r2SCAN+rVV10 run on PdTeIBr (P-1) (remark: without LO-TO splitting) finished: highest optical phonon frequency at Γ = 210 cm^-1
r2SCAN+rVV10 run on rocksalt TlBr finished: volume per atom = 36.0 Å^3/atom; vs measured: TlBr (Pm-3m): volume 31.52 Å³/atom (diffraction)
r2SCAN+rVV10 run on SrPb3GeSe5 (R3m) finished: E_form = -0.88 eV atom⁻¹
r2SCAN meta-GGA run on Li3VO4 (Pmn21) finished: theoretical E_gap = 4.45 eV; vs measured: optical gap 3.87 eV (single crystal, UV-visible transmission edge)
PBEsol with the coupling to phonons run on C14 MgIr2 finished: Sommerfeld constant γ = 8.63 mJ/(mol K²)
r2SCAN meta-GGA run on RuRhAs2 (Pmn21) finished: theoretical E_gap = 0.00 eV
r2SCAN+rVV10 run on SrHI (P4/nmm) finished: net magnetic moment μ = 0.00 μB per atom
the learned potential PET-MAD run on tetragonal InTe finished: energy above the crystal of the lowest-lying other structure found after optimizing both solely with an ML potential = -93 meV/atom